First-principles data

Within BKS (force field), orthorhombic tridymite (silica) (space group C222_1) (+2% biaxial strain in the (001) plane) (remark: without LO-TO splitting) is found to have a top optical phonon of 1268 cm⁻¹. When unstrained SiO2 (rutile (stishovite), P42/mnm) is measured, the highest zone-centre phonon is 967 cm⁻¹ (Raman scattering). Ga4NP3 (space group R3m) was studied in GGA-PBE, where its lattice constant a equals 3.746 Å, its lattice constant c equals 36.65 Å, its density equals 4.314 g/cm³ and its mean distance to the nearest neighbour equals 2.228 Å. Within GGA-PBE, rocksalt cadmium telluride is found to have a density of 6.930 g/cm³, a mean distance to the nearest neighbour of 3.064 Å, a lattice constant a of 6.127 Å and a shortest distance from Cd to another atom of 3.064 Å. As measured, CdTe (phase not stated) has a density of 5.87 g/cm³ (4 K). cubic STO (-1.2% biaxial strain in the (110) plane) was studied in GLLB-SC, where its calculated smallest direct gap equals 4.098 eV. Experimentally, unstrained SrTiO3 (Pm-3m) has a smallest direct gap of 3.85 eV (spectroscopic ellipsometry at room temperature). CsK (space group Pm-3m) (-1% biaxial strain in the (001) plane) was studied in r²SCAN, where its volume equals 98.3 Å³ per atom. intermetallic Ru4Ir3 (space group P3m1) (-1.5% uniaxial strain along [11-20]) was studied in CHGNet 0.3.0 (machine-learned potential), where its volume equals 14.2 Å³ per atom. Within PBEsol+SOC, molybdenum diphosphide (space group C2/m) is found to have a calculated band gap of 0.00 eV. When MoP2 (orthorhombic Cmc21) is measured, the band gap is 0 eV (metallic, no gap). Within GGA-PBEsol, intermetallic WPt6Al6 (space group Cm) (-3% biaxial strain in the (001) plane) is found to have a lattice constant a of 10.08 Å, a lattice constant b of 7.469 Å, a density of 12.51 g/cm³, a mean distance to the nearest neighbour of 2.538 Å and a longest distance from W to its first shell of neighbours of 3.117 Å. the scandium vanadium aluminum arsenide ScVAlAs (space group Pm) (+3.38% shear strain between [100] and [010]) was studied in GGA-PBE, where its density of states within about 0.2 eV of the Fermi level equals 0.485 states/eV per atom. Within HSE06@PBE, a sheet of Hf2S3Se (+3% uniaxial strain in its plane, at right angles to a shortest lattice vector) is found to have an ionization potential of 6.51 eV. Within GGA-PBEsol, the gadolinium scandium telluride GdScTe2 (space group R-3m) (+1.6% uniaxial strain along [1-100]) is found to have a lattice constant c of 20.53 Å, a density of 7.085 g/cm³, a mean distance to the nearest neighbour of 2.957 Å, a shortest distance from Gd to its first shell of neighbours of 3.064 Å, a longest distance from Gd to its first shell of neighbours of 3.069 Å and a mean transverse strain of -0.632 %. A freestanding sheet of BiSbS3 was studied in PBEsol+D3(BJ), where its hole mass (harmonic mean over directions) equals 1.049 m_e. Within DFT-LDA, ordered Sn0.5Si0.5As (space group P3m1) is found to have an energy of formation of 0.17 eV per atom. nickel was studied in GGA-PBEsol, where its density equals 9.391 g/cm³, its mean distance to the nearest neighbour equals 2.448 Å, its lattice constant a equals 3.463 Å and its mean distance from the Ni site to its 12 nearest neighbours equals 2.448 Å. Experimentally, Ni (Fm-3m) has a density of 8.91 g/cm³ (300 K, bulk) and a = 3.524 Å (fcc). Mo3VS7Se (space group P3m1) (-0.5% biaxial strain in the (0001) plane) was studied in rev-vdW-DF2, where its lattice constant a equals 3.168 Å, its lattice constant c equals 24.62 Å, its density equals 4.984 g/cm³, its mean distance to the nearest neighbour equals 2.403 Å, its shortest distance from Se to its first shell of neighbours equals 2.524 Å and its longest distance from Se to its first shell of neighbours equals 2.524 Å. AgCu2Br3 (space group Cmcm) was studied in GGA-PBE, where its hole mass (harmonic mean over directions) equals 8.162 m_e.